DyCrO4 (I41/amd): theory against experiment

Volume
- calculated, r2SCAN+U: 13.11 Å³/atom
- calculated, GGA-PBE: 13.45 Å³/atom
- calculated, HSE: 13.09 Å³/atom
- calculated, r²SCAN: 13.09 Å³/atom
- experiment: 13.34 Å³/atom (diffraction)